Computed values

| Formula | Symmetry | Case | Method | Volume [Å^3/atom] | measured |
|---|---|---|---|---|---|
| trigonal Ga3Al3As5Sb | P3m1 | (0001) biaxial strain, ε = -2% | PET-OMat-S (machine-learned potential) | 23.9 | - |
| hexagonal WS2 | P6_3/mmc | uniaxially strained by +1.5% along [1-100] | PBE+D3(BJ) | 17.6 | unstrained WS2 (P63/mmc): volume = 17.68 Å³/atom (diffraction) |
| AlBN2 | P3m1 | -3% biaxial strain in the (0001) plane | PET-OMat-S (machine-learned potential) | 7.9 | - |
| LaHg2 | P6/mmm | - | r²SCAN | 26.7 | volume = 25.83 Å³/atom (diffraction) |
| monoclinic ordered Sn0.25Si0.75O2 | C2/m | (010) biaxial strain, ε = -2% | PET-OMat-S (machine-learned potential) | 8.8 | - |
| wurtzite GaN | P6_3mc | - | GGA-PBE | 11.9 | volume = 11.52 Å³/atom (diffraction) |
| orthorhombic Cs2S3 | Cmc2_1 | - | GGA-PBE | 34.9 | volume = 34.21 Å³/atom (diffraction) |
| rhombohedral Mg6ZnS7 | R-3m | - | PET-OMat-S+D3(BJ) (machine-learned potential) | 16.9 | - |